Computed values

| Compound | Symmetry | System | expt. | Theory | Result |
|---|---|---|---|---|---|
| HoPd5Ge | P4/mmm, no. 123 | - | - | r2SCAN | volume 17 Å³ per atom |
| BaGeF6 | R-3m | - | density = 4.56 g/cm³ | r2SCAN | density 4.85 g/cm³; energy above competing phases -127 meV/atom; cohesive energy 4.74 eV/atom |
| ZnTi(BO3)2 | R-3 | - | - | r2SCAN | computed least direct gap 3.09 eV |
| Sn$_2$(BF$_4$)IF$_2$ | P1 | - | - | DD-r2SCANH with spin-orbit coupling | computed band gap 4.6 eV |
| Ba$_2$AcTaO$_6$ | R3 | - | - | HSE06 | magnetic moment 0.0 μB per atom |
| SrInGa$_2$Pb | I$\bar{4}$m2 | - | - | r2SCAN | formation energy -0.3 eV per atom |
| RbOs$_2$P$_2$ | I4/mmm | - | - | r2SCAN | phonon-limited resistivity at 300 K along the best direction 13.88 μΩ cm; ratio of the highest to the lowest resistivity by direction 6.59; phonon-limited resistivity at 77 K by Ziman's formula in r2SCAN 2.59 μΩ cm; rise of the phonon-limited resistivity with temperature at 300 K in r2SCAN 0.391 % per K; Drude lifetime of the electrons at 300 K in r2SCAN 18.2 fs; plasma energy in r2SCAN 3.73 eV |
| LaRu$_2$Si$_2$ | P4/nmm | - | - | r2SCAN | magnetic moment 0.0 μB per atom |
| Zn(NO3)2 | Pa-3 | - | formation enthalpy = -483.7 kJ/mol (298 K) | r2SCAN | formation energy -0.6 eV per atom |
| BaGa2H2 | P-3m1 | - | - | HSE06 with spin-orbit coupling | inversion energy by HSE06 (negative if inverted) 0.18 eV; band gap by HSE06 with spin-orbit coupling 0.00 eV; topological band gap by HSE06 0.00 eV |
| BaRh$_3$Zn$_2$ | P6/mmm | - | - | r2SCAN | magnetic moment 0.0 μB per atom |
| Li$_7$Lu$_2$Ir$_3$ | P4/mmm | - | - | r2SCAN | share of sunlight that a flat surface absorbs 32 %; plasmonic quality −ε1/ε2 at 633 nm 1.03; reflectance at 633 nm 68 %; transmittance of daylight through a film 10 nm thick 44 %; contrast of the reflectance between polarisations at 633 nm 2 points; ratio of the second-greatest to the greatest of the three principal plasma energies 1 |
| Rb$_2$Tl$_2$BaV$_2$O$_8$ | R$\bar{3}$m | - | - | r2SCAN+rVV10 | density 5.78 g/cm³; cohesive energy 5.10 eV/atom |
| Sc$_3$Hf$_2$Se$_6$ | C2/m | - | - | r2SCAN+rVV10 | density 6.85 g/cm³; energy above competing phases 94 meV/atom; cohesive energy 5.50 eV/atom; states at Fermi level 0.37 per eV per atom |
| AcAsO$_4$ | I4$_1$/a | - | - | r2SCAN | volume 14 Å³ per atom |
| KSbBr$_4$ | Pnna | - | - | r2SCAN+rVV10 | computed Kane energy of the transition across the least direct gap 1.37 eV |
| LiIrIn2 | Fm-3m | - | - | r2SCAN | magnetic moment 0.0 μB per atom |
| CsCl-type LaMg | - | - | volume = 31.05 Å³/atom (diffraction) | r2SCAN | volume 32 Å³ per atom |
| K2GeP2 | Ibam | - | - | r2SCAN+rVV10 | volume 28 Å³ per atom |
| CaZn$_2$AsP | P3m1 | - | - | DD-RSH-CAM with spin-orbit coupling | computed band gap 1.4 eV |
| CuReO$_4$ | P3$_1$21 | - | - | r2SCAN | volume 17 Å³ per atom |
| CsTlMoO$_4$ | I$\bar{4}$ | - | - | r2SCAN | electronic permittivity 2.99; lowest optical vibration at Γ 43 cm⁻¹; highest vibration at Γ, with the longitudinal shift 891 cm⁻¹ |
| pyrochlore Ho$_2$Ge$_2$O$_7$ | - | - | - | r2SCAN, of the electrons alone, at long wavelengths | refractive index 2.018; birefringence 0.000 |
| HfCrB2 | Amm2 | - | - | r2SCAN | computed band gap 0.0 eV |
| LiAg$_2$CoF$_6$ | P$\bar{1}$ | - | - | r2SCAN+U | computed least direct gap 1.06 eV |
| BaZn$_2$Cl$_6$ | P2 | - | - | r2SCAN+rVV10 | computed band gap 4.9 eV |
| SnGeSe$_2$ | Cm | - | - | HSE06 | computed band gap 0.3 eV |
| Zn3SiAs2Se2 | P-4m2 | - | - | HSE06 | formation energy -0.5 eV per atom |
| Tl$_2$Ac$_2$CdSe$_5$ | P3m1 | - | - | r2SCAN, of the electrons alone | refractive index 2.580; birefringence 0.012 |
| K2HfCl6 | I4/m | - | K2HfCl6 (Fm-3m): formation enthalpy = -1957 kJ/mol (298 K) | r2SCAN+rVV10 | formation energy -2.3 eV per atom |
| LiMgCuSi$_2$ | I$\bar{4}$m2 | - | - | r2SCAN | computed band gap 0.0 eV |
| Sr$_6$Si$_2$NH | I4/m | gap: HSE06, wavelength: 589, thickness: 500 | - | r2SCAN with independent particles and HSE06's gap, where absorption reaches 1 per μm | photon energy at which absorption reaches 1 per μm 0.98 eV |